Q: What does r2SCAN give for rock-salt vanadium mononitride (space group Fm-3m, #225)?
A: The mean atomic volume is 8.6 A^3/atom.
In the lab, it shows a volume of 8.82 Å³/atom (293 K, diffraction).